First-principles data

monoclinic YAl4N5 (C2/m) by DFT-LDA (remark: doubtful: it includes the strain energy of another functional's geometry) => formation energy -1.6 eV per atom
rhombohedral Li4NCl (R-3m) by DFT-LDA (remark: doubtful: it includes the strain energy of another functional's geometry) => formation energy -1.1 eV per atom
orthorhombic CdZn2O3 (Imm2) by SevenNet-0 (machine-learned potential) => formation energy -1.3 eV per atom
ilmenite sodium bismuthate by PW91 => formation energy -1.1 eV per atom
orthorhombic MoFeP (Pnma) by MACE-MPA-0 (machine-learned potential) => formation energy -0.6 eV per atom
cubic SnSi3Ge4 (P-43m) by DFT (PBEsol) => formation energy 0.1 eV per atom
monoclinic iridium ditelluride (IrTe2) (C2/m) by r2SCAN meta-GGA (remark: doubtful: it includes the strain energy of another functional's geometry) => formation energy -0.4 eV per atom
monoclinic PbCdHgSeTe2 (Cm) by DFT (PBEsol) => formation energy -0.3 eV per atom
monoclinic ZnCd2Sn3O6 (Cm) by DFT (PBEsol) => formation energy -1.3 eV per atom
YInSiGeO7 (P1) by MACE-MPA-0 (machine-learned potential) => formation energy -2.6 eV per atom
B2 AlRu (Pm-3m) by DFT (PBE) => formation energy -0.6 eV per atom; vs measured: formation enthalpy = -109 kJ/mol (calorimetry)
rhombohedral ScHgGaO4 (R3m) by DFT-LDA (remark: doubtful: it includes the strain energy of another functional's geometry) => formation energy -2.3 eV per atom
tetragonal Ga3SbS4 (I4/mmm) by DFT (PBE) => formation energy -0.3 eV per atom
orthorhombic CsRbO2 (Imm2) by PBE+D4 (remark: doubtful: it includes the strain energy of another functional's geometry) => formation energy -1.1 eV per atom
Al4NiAg3 (R-3m) by DFT (PBE) => formation energy -0.1 eV per atom
HfVS4 (C2/m) by SevenNet-0 (machine-learned potential) (remark: doubtful: it includes the strain energy of another functional's geometry) => formation energy -1.1 eV per atom